Formula, Space group, Case, measured, Method, Remark, Result
CaV2O5, #59, "Fe_Ca defect, sublattice concentration 1/4", -, HSE, not the ground state, lattice parameter a 3.552 Å; unit-cell parameter b 11.35 Å; c-axis length 5.013 Å; avg. dopant–NN distance (8 neighbors) 2.445 Å; relative change in volume per atom -0.538 %
TiMnS4, #10, "As_S defect (next to 1 Mn and 2 Ti), sublattice concentration 1/24", -, r2SCAN+rVV10, -, lattice parameter a 5.810 Å; unit-cell parameter b 3.359 Å; c-axis length 6.223 Å; avg. dopant–NN distance (3 neighbors) 2.614 Å; relative change in volume per atom 0.277 %
Rb2NaMnF6, #139, -, "a = 5.915, c = 8.66 Å (diffraction)", r²SCAN, -, lattice parameter a 5.873 Å; c-axis length 8.706 Å
W2MoSe2Te4, #187, "Fe_Mo defect, sublattice concentration 1/4", -, r2SCAN+rVV10, -, lattice parameter a 3.471 Å; c-axis length 21.38 Å; avg. dopant–NN distance (6 neighbors) 2.543 Å; relative change in volume per atom 0.432 %
In3Ga4AsSb6, #8, "Ge_Sb defect (site 1 of 6), sublattice concentration 1/18", -, r²SCAN, -, lattice parameter a 7.626 Å; unit-cell parameter b 4.395 Å; c-axis length 25.45 Å; avg. dopant–NN distance (4 neighbors) 2.547 Å; relative change in volume per atom -1.194 %
Rb2AcYSe4, #10, "I_Se defect (next to 2 Ac, 3 Rb and 1 Y), sublattice concentration 1/16", -, r²SCAN, -, lattice parameter a 7.679 Å; unit-cell parameter b 4.410 Å; c-axis length 8.416 Å; avg. dopant–NN distance (6 neighbors) 3.427 Å; relative change in volume per atom 0.794 %
SrGa6, #123, -, -, r²SCAN, -, lattice parameter a 4.346 Å
Pd5AgSn3, P63/mcm, -, -, r²SCAN, -, lattice parameter a 7.946 Å; c-axis length 5.628 Å; theoretical density 10.75 g/cm^3; average nearest-neighbour interatomic distance 2.693 Å; shortest interatomic distance d_min 2.636 Å